How well do first-principles methods describe K9Sm3Si12O32F2 (P-1)?

Volume: measured: 15.42 Å³/atom (294 K, diffraction) | calculated: r²SCAN 15.39 Å³/atom